Calculated properties

When HLuO₂ (Pmn2₁) is calculated with PBEsol, the static dielectric constant is 13. When NbTi₂HfSi₄ (Pmmm) ((001)-plane biaxial strain: +2.4%) is calculated with r2SCAN, the density of states within about 0.2 eV of the Fermi level is 0.541 states/eV per atom, the energy relative to the unstrained cell is 8.855 meV/atom and the mean in-plane stress, positive in tension is 3.630 GPa. When Ca₂Cs₂Cl₅Br (Cmmm) is calculated with RPBE (remark: doubtful), the hole mass (harmonic mean over directions) is 1.796 m_e. We ran PBEsol on Sn₂CdMgO₆ (Pmn2₁) and found that its electron effective mass is 0.21 electron masses. We ran PBEsol on BiFeSrPbO₆ (F4̄3m) (keeping the BaSrFeBiO₆ lattice) and found that its mean distance to the nearest neighbour is 2.111 Å and its mean distance from the Pb site to its 12 nearest neighbours is 2.900 Å. We ran PBE on AlB₃N₂P₂ (P3m1) (pressurized to 1 GPa) and found that its volume is 10 Å³ per atom. We ran PET-MAD-S 1.6 (machine-learned potential) on NbNaS₂ (P6₃/mmc) (remark: without LO-TO splitting) and found that its highest zone-center phonon is 398 cm⁻¹. When Sn₂WS₃Se₃ (P3m1) is calculated with rev-vdW-DF2, the lattice constant a is 3.627 Å, the lattice constant c is 18.06 Å, the density is 6.088 g/cm³ and the mean distance to the nearest neighbour is 2.590 Å. We ran optB88-vdW on Ti₂ZrN₃ (Immm) (-1% uniaxial deformation along [010]) and found that its density of states within about 0.2 eV of the Fermi level is 0.423 states/eV per atom, its energy relative to the unstrained cell is 1.689 meV/atom and its uniaxial stress, positive in tension is -5.038 GPa. When SiGe (Pmma) is calculated with AM05 (remark: without LO-TO splitting), the highest zone-center phonon is 478 cm⁻¹. As measured, Si0.5Ge0.5 (diamond-type random alloy, Fd-3m) has a highest zone-centre phonon of 490 cm⁻¹ (film, 300 K, Raman scattering). When InBN₂ (P4̄m2) (+1.5% uniaxial deformation along [110]) is calculated with PBE+D3(BJ) (remark: without LO-TO splitting), the highest zone-center phonon is 877 cm⁻¹. We ran PBE on HfSnPb₂O₆ (R3m) and found that its lattice constant a is 5.862 Å, its lattice constant c is 14.57 Å, its density is 9.276 g/cm³ and its mean distance to the nearest neighbour is 2.138 Å. When CrTiPb₂O₆ (P4/mmm) is calculated with WC, the magnetic moment is 0.2 μB per atom. We ran LDA on Cs2LiYF6 (Fm-3m) and found that its lowest optical phonon at the zone centre (negative if imaginary) is 86.61 cm⁻¹, its mean electronic relative permittivity is 2.568, its long-wavelength refractive index (mean over directions) is 1.602 and its birefringence (extraordinary less ordinary index) is 0.000. When GaInSb₂ (P3m1) ((101̄0)-plane biaxial strain: -3%) is calculated with PET-MAD-S 1.6 (machine-learned potential) (remark: without LO-TO splitting), the highest zone-center phonon is 219 cm⁻¹. When Hg₃SnSe₂Te₂ (Pm) is calculated with SevenNet-0 (machine-learned potential) (remark: doubtful: it includes the strain energy of another functional's geometry), the formation energy is -0.2 eV per atom.